1. CsNpAu2Sb2 [P-3m1]: r²SCAN+rVV10 magnetisation μ0M 0.26 T, electron spin polarisation at εF 57 %
2. Na2BaNpF8 [I-4m2]: r²SCAN+U average net Bader charge per Na atom 0.92 e, average net Bader charge per Ba atom 1.71 e, average net Bader charge per Np atom 2.83 e, average net Bader charge per F atom -0.80 e
3. AgAu3Si [Amm2]: r2SCAN g(EF) 0.29 per eV per atom
4. SrPdSn3 [I4mm]: r2SCAN cell volume per atom 26.3 Å³ per atom; vs expt.: volume 25.77 Å³/atom (diffraction)
5. Pd9Au2Sb [P4/mmm]: r2SCAN formation energy -0.18 eV per atom
6. CrFe4Co10Ge5 [R-3m]: r2SCAN Ge 4s orbital occupancy per atom 1.4, EF-referenced center of mass of the occupied Ge 4s partial DOS -10.41 eV, Ge 4p orbital occupancy per atom 3.3, EF-referenced center of mass of the occupied Ge 4p partial DOS -4.98 eV
7. Sm2Ru3Ge5 [Ibam]: r2SCAN shortest Ru–Ge bond length 2.43 Å, shortest Sm–Ge bond length 2.99 Å
8. MnRuAl2 [P4/mmm]: r2SCAN bulk modulus 150 GPa